Computed values

Within r2SCAN+D3(BJ), monoclinic C8H4Cl2N2 (C2/c, no. 15) (1 GPa) is found to have a lattice constant a of 3.681 Å, a lattice constant b of 18.56 Å, a lattice constant c of 10.46 Å, a density of 1.855 g/cm³, a mean distance to the nearest neighbour of 1.250 Å and a shortest distance from C to its first shell of neighbours of 1.082 Å. Measurements on C8H4Cl2N2 (C2/c) find a = 3.828, b = 18.905, c = 10.887 Å (120 K, X-ray diffraction, on the paper's own axes). rhombohedral Na2ZrSeO6 (R-3, no. 148) (-1% biaxial strain parallel to (0001)) was studied in hybrid DFT (HSE06), where its lattice constant a equals 5.318 Å, its lattice constant c equals 13.27 Å, its density equals 4.784 g/cm³, its mean distance to the nearest neighbour equals 1.921 Å, its shortest distance from Zr to its first shell of neighbours equals 2.057 Å and its longest distance from Zr to its first shell of neighbours equals 2.057 Å. tetragonal Co8Cu (I4/mmm, no. 139) was studied in DFT (PBEsol), where its lattice constant a equals 7.355 Å, its lattice constant c equals 3.492 Å, its density equals 9.406 g/cm³ and its mean distance to the nearest neighbour equals 2.420 Å. RhPdNi2Ge2 (P4mm) was studied in DFT (r2SCAN), where its lattice constant a equals 3.560 Å, its lattice constant c equals 6.241 Å, its density equals 9.908 g/cm³ and its mean distance to the nearest neighbour equals 2.392 Å. Within DFT (r2SCAN), hexagonal Mg4IrPtAl2 (P-6m2, no. 187) is found to have a lattice constant a of 4.322 Å, a lattice constant c of 8.666 Å, a density of 6.377 g/cm³, a mean distance to the nearest neighbour of 2.673 Å, a shortest distance from Pt to its first shell of neighbours of 2.496 Å and a longest distance from Pt to its first shell of neighbours of 2.496 Å. Within DFT (r2SCAN), rhombohedral RuCo2Ni2Si10 (R3m, no. 160) (-3.6% biaxial strain parallel to (0001)) is found to have a lattice constant a of 3.638 Å, a lattice constant c of 49.42 Å, a density of 5.426 g/cm³, a mean distance to the nearest neighbour of 2.272 Å, a shortest distance from Ni to its first shell of neighbours of 2.256 Å and a longest distance from Ni to its first shell of neighbours of 2.412 Å. orthorhombic Ba2Sc2O5 (Pbam, no. 55) (4 GPa) was studied in hybrid DFT (HSE06), where its lattice constant a equals 5.893 Å, its lattice constant b equals 11.66 Å, its lattice constant c equals 3.952 Å, its density equals 5.437 g/cm³, its mean distance to the nearest neighbour equals 2.150 Å and its shortest distance from Ba to its first shell of neighbours equals 2.651 Å. AlB2-type CrB2 (P6/mmm) was studied in DFT (PBEsol), where its lattice constant a equals 2.988 Å, its lattice constant c equals 2.884 Å, its density equals 5.483 g/cm³, its mean distance to the nearest neighbour equals 1.899 Å, its shortest distance from B to its first shell of neighbours equals 1.725 Å and its longest distance from B to its first shell of neighbours equals 1.725 Å. In experiments on CrB2 (P6/mmm), a = 2.969, c = 3.066 Å (θ, AlB2 type) and the density is 5.15 g/cm³. Within DFT (r2SCAN), trigonal Zr2TiCN2 (P3m1, no. 156) is found to have a lattice constant a of 3.207 Å, a lattice constant c of 7.782 Å, a density of 6.476 g/cm³, a mean distance to the nearest neighbour of 2.236 Å, a shortest distance from C to its first shell of neighbours of 2.187 Å and a longest distance from C to its first shell of neighbours of 2.279 Å. monoclinic TiSeS4 (P2/m, no. 10) (-2.4% biaxial strain parallel to (100)) was studied in HSE06+D3, where its lattice constant a equals 5.899 Å, its lattice constant b equals 3.365 Å, its lattice constant c equals 5.936 Å, its density equals 3.595 g/cm³, its mean distance to the nearest neighbour equals 2.401 Å and its shortest distance from Se to its first shell of neighbours equals 2.424 Å. Within DFT (r2SCAN), monoclinic YWN3 (P2_1/m, no. 11) is found to have a lattice constant a of 5.718 Å, a lattice constant b of 3.631 Å, a lattice constant c of 7.922 Å, a density of 6.680 g/cm³, a mean distance to the nearest neighbour of 1.968 Å and a β of the conventional cell of 107.9 °. Within DFT (PBEsol), rhombohedral Co2NiAl5 (R-3m, no. 166) (4.5 GPa) is found to have a lattice constant a of 2.674 Å, a lattice constant c of 50.62 Å, a density of 4.949 g/cm³, a mean distance to the nearest neighbour of 2.518 Å, a shortest distance from Co to its first shell of neighbours of 2.419 Å and a longest distance from Co to its first shell of neighbours of 2.674 Å. Cd3Mg3S2Se4 (P3m1) was studied in hybrid DFT (HSE06), where its lattice constant a equals 4.223 Å, its lattice constant c equals 20.52 Å, its density equals 4.140 g/cm³, its mean distance to the nearest neighbour equals 2.548 Å, its shortest distance from Mg to its first shell of neighbours equals 2.441 Å and its longest distance from Mg to its first shell of neighbours equals 2.582 Å. Within DFT (PBEsol), cubic Cs2SiF6 (Fm-3m, no. 225) is found to have a lattice constant a of 8.826 Å, a density of 3.941 g/cm³ and a mean distance to the nearest neighbour of 2.034 Å. When it is measured, a = 8.919 Å (298 K, powder X-ray diffractometer). Within DFT (r2SCAN), HT-TiPtGe (Pnma, no. 62) is found to have a lattice constant a of 6.405 Å, a lattice constant b of 3.880 Å, a lattice constant c of 7.515 Å, a density of 11.22 g/cm³ and a mean distance to the nearest neighbour of 2.516 Å. Measurements on TiPtGe (Pnma) find a = 6.371, b = 3.857, c = 7.537 Å (quoted from experiment, on the paper's own axes). Within r2SCAN+D3(BJ), TaPtS4 (P2/m) (at 1 GPa) is found to have a lattice constant a of 5.551 Å, a lattice constant b of 3.498 Å, a lattice constant c of 5.983 Å, a density of 7.208 g/cm³, a mean distance to the nearest neighbour of 2.418 Å and a shortest distance from Pt to its first shell of neighbours of 2.414 Å. UFe4Si4 (I4/m) (+1.2% biaxial strain in the (001) plane) was studied in DFT (PBEsol) (remark: not the ground state), where its lattice constant a equals 7.653 Å, its lattice constant c equals 4.096 Å, its density equals 7.942 g/cm³, its mean distance to the nearest neighbour equals 2.339 Å, its longest distance from U to its first shell of neighbours equals 3.173 Å and its strain normal to the (001) plane equals -0.864 %. orthorhombic C8H10 (Pbca, no. 61) (-1.5% biaxial strain parallel to (100)) was studied in HSE06+D3, where its lattice constant a equals 5.962 Å, its lattice constant b equals 16.31 Å, its density equals 1.057 g/cm³, its mean distance to the nearest neighbour equals 1.100 Å, its shortest distance from C to its first shell of neighbours equals 1.066 Å and its longest distance from C to its first shell of neighbours equals 1.202 Å. Experimentally, C8H10 (Pbca) has a = 5.953, b = 16.743, c = 7.059 Å (150 K, diffraction, on the paper's own axes). Within DFT (r2SCAN), tetragonal Mg2Pb2SnSe5 (I4/mmm, no. 139) (4 GPa) is found to have a lattice constant a of 4.112 Å, a lattice constant c of 28.65 Å, a density of 6.694 g/cm³, a mean distance to the nearest neighbour of 2.742 Å, a shortest distance from Sn to its first shell of neighbours of 2.812 Å and a longest distance from Sn to its first shell of neighbours of 2.908 Å. Co2PtPd (Pmmm) was studied in DFT (PBEsol), where its lattice constant a equals 2.643 Å, its lattice constant b equals 3.667 Å, its lattice constant c equals 5.282 Å, its density equals 13.60 g/cm³ and its mean distance to the nearest neighbour equals 2.614 Å. Within DFT (r2SCAN), rhombohedral Au4B (R-3m, no. 166) (-1.6% biaxial strain parallel to (0001)) is found to have a lattice constant a of 5.972 Å, a density of 16.43 g/cm³, a mean distance to the nearest neighbour of 2.350 Å, a shortest distance from B to its first shell of neighbours of 2.212 Å, a longest distance from B to its first shell of neighbours of 2.235 Å and a strain normal to the (0001) plane of 2.197 %. Within DFT (PBEsol), Ni (Fm-3m) is found to have a lattice constant a of 3.461 Å, a density of 9.401 g/cm³, a mean distance to the nearest neighbour of 2.448 Å, a shortest distance from Ni to its first shell of neighbours of 2.448 Å and a longest distance from Ni to its first shell of neighbours of 2.448 Å. In the lab, Ni (Fm-3m) shows a = 3.524 Å (fcc) and a density of 8.9 g/cm³ (fibre). Within DFT (r2SCAN), rhombohedral Hg3Be2S5 (R3m, no. 160) (-3% strain applied along the [0001] axis) is found to have a lattice constant a of 3.884 Å, a lattice constant c of 48.05 Å, a density of 6.191 g/cm³, a mean distance to the nearest neighbour of 2.267 Å, a shortest distance from Be to its first shell of neighbours of 2.017 Å and a longest distance from Be to its first shell of neighbours of 2.318 Å. ZrTaW2C4 (C2/m) (at 1.5 GPa) was studied in DFT (r2SCAN), where its lattice constant a equals 10.41 Å, its lattice constant b equals 3.145 Å, its lattice constant c equals 5.511 Å, its density equals 12.83 g/cm³, its mean distance to the nearest neighbour equals 2.178 Å and its shortest distance from Ta to its first shell of neighbours equals 2.199 Å. trigonal Nb3Mn5Co3Zn (P3m1, no. 156) (+1.5% strain applied along the [0001] axis) was studied in DFT (PBEsol), where its lattice constant a equals 4.678 Å, its lattice constant c equals 7.792 Å, its density equals 8.947 g/cm³, its mean distance to the nearest neighbour equals 2.442 Å, its shortest distance from Zn to its first shell of neighbours equals 2.737 Å and its longest distance from Zn to its first shell of neighbours equals 2.857 Å. Within hybrid DFT (HSE06), rhombohedral Pb2Hg2SSe3 (R3m, no. 160) is found to have a lattice constant a of 4.314 Å, a lattice constant c of 49.23 Å, a density of 6.809 g/cm³ and a mean distance to the nearest neighbour of 2.728 Å. orthorhombic AgC2N3 (Pnma, no. 62) (+3% biaxial strain parallel to (001)) was studied in DFT (r2SCAN), where its lattice constant a equals 16.53 Å, its lattice constant b equals 3.612 Å, its lattice constant c equals 6.002 Å, its density equals 3.224 g/cm³, its mean distance to the nearest neighbour equals 1.341 Å and its shortest distance from Ag to its first shell of neighbours equals 2.077 Å. Experiment gives AgC2N3 (Pnma) a = 16.133, b = 3.612, c = 5.983 Å (diffraction, on the paper's own axes). tetragonal Np (P4/nmm, no. 129) (+1% biaxial strain parallel to (001)) was studied in DFT (r2SCAN), where its lattice constant a equals 4.616 Å, its lattice constant c equals 3.445 Å, its density equals 21.45 g/cm³, its mean distance to the nearest neighbour equals 2.537 Å, its shortest distance from Np to its first shell of neighbours equals 2.537 Å and its longest distance from Np to its first shell of neighbours equals 2.537 Å. Experiment gives unstrained Np (β (Ad), P4/nmm) a = 4.9, c = 3.39 Å (form stable at 278-540 C). Experiment gives unstrained Np (β, P4/nmm) a density of 19.36 g/cm³ (high-temperature phase). Within DFT (r2SCAN), L10 VRh (12 GPa) is found to have a lattice constant a of 2.678 Å, a lattice constant c of 3.577 Å, a density of 9.956 g/cm³, a mean distance to the nearest neighbour of 2.605 Å, a shortest distance from V to its first shell of neighbours of 2.605 Å and a longest distance from V to its first shell of neighbours of 2.678 Å. When VRh (P4/mmm) at ambient pressure is measured, a = 2.749, c = 3.595 Å (diffraction). Within DFT (r2SCAN), monoclinic Sr2Ni2SnSi3 (Cm, no. 8) (+1.5% strain applied along the [100] axis) is found to have a lattice constant a of 8.964 Å, a lattice constant b of 8.322 Å, a lattice constant c of 8.824 Å, a density of 5.169 g/cm³, a mean distance to the nearest neighbour of 2.570 Å and a shortest distance from Sr to its first shell of neighbours of 3.152 Å. monoclinic ordered Co3Al2.5Ga1.5 (Pm, no. 6) was studied in DFT (r2SCAN), where its lattice constant a equals 6.816 Å, its lattice constant b equals 3.997 Å, its lattice constant c equals 6.925 Å, its density equals 6.529 g/cm³, its mean distance to the nearest neighbour equals 2.405 Å and its β of the conventional cell equals 109.8 °. monoclinic CmS2 (P2_1/m, no. 11) (-0.8% strain applied along the [001] axis) was studied in DFT (PBEsol), where its lattice constant a equals 3.871 Å, its lattice constant b equals 3.846 Å, its lattice constant c equals 7.842 Å, its density equals 8.851 g/cm³, its mean distance to the nearest neighbour equals 2.789 Å and its shortest distance from Cm to its first shell of neighbours equals 2.819 Å.